Computed values

Crystal & Symmetry & Case & Method & Result & expt. \\
\hline
InBaLiCl6 & P312 & H(i)⁰, 27-atom cell & r²SCAN+D3(BJ)-ATM & calculated largest eigenvalue gap in the neighborhood of the Fermi level 2.560 eV; calculated E_LUMO − E_HOMO 0.775 eV & - \\
BaH4O2I2 & C2/c & Te(I), 1 in 8 & DD-r²SCANH & calculated largest eigenvalue gap in the neighborhood of the Fermi level 2.783 eV; calculated E_LUMO − E_HOMO 2.638 eV; net spin magnetic moment per cell 1 Bohr magnetons; maximum site-projected spin moment 0.463 Bohr magnetons & - \\
Zn2KBO3Br2 & R32 & - & DD-r²SCANH & calculated largest eigenvalue gap in the neighborhood of the Fermi level 7.469 eV; calculated E_LUMO − E_HOMO 7.469 eV & optical gap = 6.01 eV (UV absorption edge) \\
AlGe9Si2 & P-1 & far pair & mBEEF & calculated largest eigenvalue gap in the neighborhood of the Fermi level 0.412 eV; calculated E_LUMO − E_HOMO 0.000 eV & - \\
Sn3HfO8 & Cm & - & WC & calculated largest eigenvalue gap in the neighborhood of the Fermi level 2.244 eV; calculated E_LUMO − E_HOMO 2.244 eV & - \\
PbSnO3 & C2/c & S substituting for O (site 1 of 3), 1 in 24 & LDA & calculated largest eigenvalue gap in the neighborhood of the Fermi level 0.827 eV; calculated E_LUMO − E_HOMO 0.827 eV & undoped PbSnO3 (Fd-3m): band gap = 2.8 eV (powder, UV-vis diffuse reflectance) \\
Mg2C3 & C2/m & B(C) (5-fold site), 1 in 36 & HSE06 & calculated largest eigenvalue gap in the neighborhood of the Fermi level 1.613 eV; calculated E_LUMO − E_HOMO 0.000 eV & - \\
IrCaNaH6 & F-43m & - & DD-PBE0 & calculated largest eigenvalue gap in the neighborhood of the Fermi level 5.738 eV; calculated E_LUMO − E_HOMO 5.738 eV & - \\
RhGaSe3 & - & sheet & EV93 & calculated largest eigenvalue gap in the neighborhood of the Fermi level 0.937 eV; calculated E_LUMO − E_HOMO 0.937 eV & - \\
Ga6P5Sb & Cm & In(Ga) (site 1 of 4), 1 in 18 & r²SCAN+rVV10 & calculated largest eigenvalue gap in the neighborhood of the Fermi level 0.721 eV; calculated E_LUMO − E_HOMO 0.721 eV & - \\
In2MgSe4 & I-4 & - & evGW@r²SCAN & calculated largest eigenvalue gap in the neighborhood of the Fermi level 2.799 eV; calculated E_LUMO − E_HOMO 2.799 eV & - \\
AlInMg3O6 & R3m & N(O) (site 3 of 6), 1 in 18 & mBJ & calculated largest eigenvalue gap in the neighborhood of the Fermi level 3.658 eV; calculated E_LUMO − E_HOMO 3.658 eV & - \\
Si5Ge3Sn2 & Cm & - & HSE06@PBE & calculated largest eigenvalue gap in the neighborhood of the Fermi level 0.580 eV; calculated E_LUMO − E_HOMO 0.580 eV & - \\
TiCaF6 & R-3 & - & HSE06 & calculated largest eigenvalue gap in the neighborhood of the Fermi level 7.044 eV; calculated E_LUMO − E_HOMO 7.044 eV & - \\
chalcopyrite GaAgS2 & I-42d & - & DD-PBE0 & calculated largest eigenvalue gap in the neighborhood of the Fermi level 2.235 eV; calculated E_LUMO − E_HOMO 2.235 eV & band gap = 2.73 eV \\
Ga3In3S2Se4 & P3m1 & - & DD-RSH-CAM & calculated largest eigenvalue gap in the neighborhood of the Fermi level 1.561 eV; calculated E_LUMO − E_HOMO 1.561 eV & - \\